Computed values

LAK predicts that trigonal Cd5S5SeZn (P3m1) has a conduction-band effective mass of 0.18 m₀.
LAK predicts that Ta2S5 (Pbam) (at 3 GPa) (remark: doubtful: it includes the strain energy of another functional's geometry) has an enthalpy relative to the Cmmm phase of -168.9 meV per atom.
r²SCAN predicts that rock-salt AgCl (Fm-3m) (+1.12% shear strain between [110] and [001]) has a computed minimum direct band gap of 3.545 eV. Experiment gives unstrained AgCl (Fm-3m) a smallest direct gap of 5.1 eV (roughly, at an unstated temperature, from the absorption edge).
HSE predicts that tetragonal bismuth oxyselenide (Bi2O2Se) (I4/mmm) (shear strain of +1.5% between the [100] and [001] directions) has a computed energy gap of 1.00 eV.
PET-OMat-S (machine-learned potential) predicts that rhombohedral ordered Hf0.2Zr0.8N (R-3m) has a formation energy per atom of -1.82 eV/atom.
GGA-PBEsol gives GaAlAs2 (R3m) a min. optical phonon freq. at Γ (imag. as negative) of 52.69 1/cm.
GGA-PBE gives tetragonal BiMg2Rb2Sb (P4mm) a cell volume per atom of 35.9 Å3/atom.
DFT-LDA predicts that HfZrO4 (Pc) (+1% uniaxial strain along [010]) has an E_strain of 1.121 meV per atom and a longitudinal stress in uniaxial tension (+) or compression (−) of 3.252 GPa.
CHGNet 0.3.0 (machine-learned potential) gives tetragonal CoFeLi2P2 (P-4m2) (biaxial ε∥ = -0.5%, (001) plane) a cell volume per atom of 12.8 Å3/atom.
GGA-PBEsol predicts that YInAlN3 (P3m1) has a formation energy per atom of -0.84 eV/atom.
DFT-LDA predicts that monoclinic Hg7SSeTe5 (Cm) (biaxial ε∥ = -0.75%, (001) plane) has an E_strain of 0.873 meV per atom and a mean in-plane stress (negative in compression) of -0.579 GPa.
MACE-MPA-0 (machine-learned potential) gives TaNbAsP (Pc) (+1.6% biaxial strain in the (010) plane) a cell volume per atom of 16.9 Å3/atom.
r²SCAN predicts that B5P2As2Sb (Imm2) has a lattice parameter along the a axis of 3.374 Å, a unit cell dimension b of 3.376 Å, a c-axis length of 23.99 Å, a volumetric mass density of 4.710 g/cm3 and a mean NN distance of 2.048 Å.
HSE03 predicts that tetragonal O6Pb2SnZr (I4mm) (biaxial ε∥ = +0.5%, (001) plane) has a computed energy gap of 3.48 eV.
HSE06@PBE gives paraelectric lithium tantalate (biaxial ε∥ = +3%, (0001) plane) a computed minimum direct band gap of 4.985 eV. Measurements on unstrained LiTaO3 (R3c) find a smallest direct gap of 4.9 eV (298 K).
GGA-PBEsol predicts that monoclinic ordered ZnS0.5Se0.5 (Cm) (shear strain of +1.8% between the [001] and [010] directions) has a mean NN distance of 2.353 Å, a d_min(Zn–first shell) of 2.319 Å and a longest Zn–X distance (X = first-shell neighbor) of 2.441 Å.
GGA-PBE gives trigonal C3Ge4Sn (P3m1) (biaxial ε∥ = +1%, (0001) plane) a cell volume per atom of 16.5 Å3/atom.
PET-OMAD-S (machine-learned potential) gives HfTi3O8 (Cmmm) (+2% uniaxial strain along [100]) an E_strain of 4.929 meV per atom and a longitudinal stress in uniaxial tension (+) or compression (−) of 7.150 GPa.
GGA-PBE gives monoclinic ordered Mg0.75Zn0.25O (Cm) a lattice parameter along the a axis of 11.82 Å, a unit cell dimension b of 3.307 Å, a c-axis length of 5.707 Å, a volumetric mass density of 3.439 g/cm3, a mean NN distance of 1.988 Å and a cell angle beta (conventional cell) of 118.9 deg.
PET-OMAD-S (machine-learned potential) predicts that rhombohedral Al2GaInO6 (R3) (uniaxial strain ε = +2% along [0001]) has an E_strain of 3.397 meV per atom and a longitudinal stress in uniaxial tension (+) or compression (−) of 5.433 GPa.
r²SCAN gives SnGeC14 (P-4m2) (-0.5% biaxial strain in the (001) plane) an E_strain of 0.871 meV per atom and a mean in-plane stress (negative in compression) of -3.466 GPa.
rVV10 predicts that orthorhombic BaO2Sn (Cmc21) has a harmonic mean of the directional hole effective masses of 0.594 m₀.
r²SCAN gives hexagonal germanium selenide (GeSe) (P63mc) (P = 2 GPa) a cell volume per atom of 27.1 Å3/atom. When GeSe (Pnma) at ambient pressure is measured, the volume is 22.91 Å³/atom (diffraction).
r²SCAN predicts that trigonal ordered Sc0.5Al0.5N (P3m1) (biaxial ε∥ = +3%, (0001) plane) has a computed energy gap of 3.37 eV.